DFT results

[r2SCAN+rVV10] Na2LaYS4 (space group R-3m): density = 3.52 g/cm³, energy above competing phases = 16 meV/atom, cohesive energy = 5.02 eV/atom
[r2SCAN meta-GGA] YbPdCu4 (space group F-43m): energy of formation = -0.30 eV per atom
[r2SCAN meta-GGA] Li6NiN3 (space group P2): energy of formation = -0.31 eV per atom
[DFT (PBE)] huntite-type yttrium chromium borate: energy of formation = -2.39 eV per atom
[r2SCAN+U] CaNiTc2O6 (space group R3): net moment = 0.20 μB per atom
[r2SCAN meta-GGA] β-Ti3Au: volume = 16.4 Å³ per atom [experimental value: volume = 16.54 Å³/atom (diffraction)]
[DFT (PBE)] rhenium(IV) oxide (ReO2) (space group P42/mnm): density = 11.05 g/cm³, energy above competing phases = 147 meV/atom, cohesive energy = 6.04 eV/atom, states at Fermi level = 0.73 per eV per atom [experimental value: ReO2 (phase not stated): density = 11.4 g/cm³ (298 K)]
[r2SCAN meta-GGA] Lu4Zr3O12 (space group P-1): density = 8.00 g/cm³, energy above competing phases = -18 meV/atom, cohesive energy = 7.43 eV/atom
[r2SCAN meta-GGA] VRe5B3 (space group Fmm2): shear modulus = 179 GPa, Young's modulus = 465 GPa
[DFT (PBE)] ScNiB2 (space group Pnma): energy of formation = -0.63 eV per atom
[r2SCAN meta-GGA] Co3RuBe4 (space group Fmm2) (remark: the magnetic order is undecided): largest atomic moment = 1.56 μB, magnetisation = 0.59 T, size of the spin polarisation at Fermi level = 70 %, lead of parallel spins over the best other order = 3 meV per magnetic atom
[r2SCAN+U] Co2F3 (space group R-3c): volume = 11.4 Å³ per atom
[r2SCAN+rVV10] CuNBr (space group Cmce): net moment = 0.00 μB per atom
[DD-r2SCANH with spin-orbit coupling] PdICl (space group Pc): excess of the least direct gap over the band gap by DD-r2SCANH = 0.37 eV
[r2SCAN+rVV10] L12 VPt3: net moment = 0.34 μB per atom [experimental value: saturation moment per atom = 0.0253 μB (Cu3Au type, atomically ordered)]
[HSEsol] BaCu2TiSe4 (space group P2/c): volume = 26.0 Å³ per atom
[r2SCAN meta-GGA] GdMgIn (space group P-62m): volume = 25.9 Å³ per atom
[r2SCAN+U] Li13Co6RuO20 (space group P2): largest atomic moment = 1.12 μB, magnetisation = 0.11 T, size of the spin polarisation at Fermi level = 39 %, lead of parallel spins over the best other order = -196 meV per magnetic atom
[DFT (PBE)] Cs2Ag2ZrTe4 (space group P42/mcm): calculated least direct gap = 1.66 eV
[r2SCAN meta-GGA] Ta2ReN2 (space group I4/mmm): energy above competing phases = 87 meV/atom
[r2SCAN+rVV10] TiV2Cl6 (space group C2/c): largest atomic moment = 2.38 μB, magnetisation = 0.00 T, lead of parallel spins over the best other order = -81 meV per magnetic atom
[HSEsol] K2Li2TiS4 (space group P42/mcm): calculated band gap = 3.23 eV
[r2SCAN+rVV10] K2LaIO6 (space group Fm-3m): net moment = 0.00 μB per atom
[r2SCAN+U+rVV10] CoMoI5 (space group C2/m): energy of formation = -0.39 eV per atom